Computed values

Crystal	Symmetry	Functional	Remark	Energy of formation [eV/atom]	experiment
Ba3 F8 Pb1	Pm-3m, No. 221	DFT-PBEsol	-	-3.5	-
In2 Sn1	Fm-3m, No. 225	MACE-MPA-0 (machine-learned potential)	-	0.1	-
ordered InP0.5Sb0.5	P-4m2, No. 115	DFT (LDA)	-	-0.1	-
C2 W1 Zr1	P-6m2, No. 187	DFT-PBEsol	-	-0.5	-
ordered In0.25Al0.75P	P-4m2, No. 115	DFT-PBEsol	-	-0.5	-
Cu3 Ga2 In1 O6	C2/m, No. 12	DFT (LDA)	doubtful: it includes the strain energy of another functional's geometry	-1.5	-
InBN2	P-4m2	MS2	-	0.0	-
ordered RuGe0.5Si0.5	P4/mmm, No. 123	DFT (LDA)	doubtful: it includes the strain energy of another functional's geometry	-0.5	-
C2 Hf1 Nb1	R-3m, No. 166	DFT (LDA)	doubtful: it includes the strain energy of another functional's geometry	-0.9	-
Ga3 P2 Sb1	I-4m2, No. 119	DFT-PBEsol	-	-0.2	-
C1 Mo1 W1	P3m1, No. 156	revPBE	-	-0.1	-
N1 Ti1 W1	P3m1, No. 156	WC	-	-1.0	-
C1 Mo1 N1 Ta1	P4/mmm, No. 123	SCAN	doubtful: it includes the strain energy of another functional's geometry	-0.4	-
Ta2NbCN2	P3m1	DFT-PBEsol	-	-1.0	-
hexagonal lanthanum oxysulfide	-	DFT-PBEsol	-	-3.2	formation enthalpy = -1724 kJ/mol (powder, average of compiled experimental values)
TiMoC	P3m1	DFT-PBEsol	-	-0.5	-
Al1 Ge1 H1 Sr1	P3m1, No. 156	DFT-PBEsol	-	-0.6	-
As1 Li1 Mg1	F-43m, No. 216	r2SCAN+rVV10	-	-0.9	-
chalcopyrite zinc germanium phosphide	I-42d, No. 122	PET-OMAD-S (machine-learned potential)	-	-0.2	formation enthalpy = -96.7 kJ/mol
Ge1 Hf1 Ru2	P4/mmm, No. 123	DFT-PBE	-	-0.5	-
Mg2Cd	Fm-3m	PET-MAD-S 1.6 (machine-learned potential)	-	0.1	-
Cd1 Ge1 Sr1	P-6m2, No. 187	PET-OMat-S (machine-learned potential)	-	-0.4	-
InAlSb2	R3m	DFT (r2SCAN)	doubtful: it includes the strain energy of another functional's geometry	-0.2	-
WMoN	I-4m2	SevenNet-l3i5 (machine-learned potential)	-	-0.2	-